La2NiRuO6 (P21/c): theory against experiment

### Volume
| source | value | notes |
|---|---|---|
| r2SCAN+U | 12.32 Å³/atom | calculated |
| PBE+U | 12.57 Å³/atom | calculated |
| MACE-MPA-0 (machine-learned potential) | 12.64 Å³/atom | calculated |
| hybrid DFT (HSE06) | 12.29 Å³/atom | calculated |
| DFT-PBEsol | 12.02 Å³/atom | calculated |
| DFT (r2SCAN) | 12.26 Å³/atom | calculated |
| r2SCANh | 12.21 Å³/atom | calculated |
| expt. | 12.28 Å³/atom | diffraction |
| expt. | 12.25 Å³/atom | diffraction |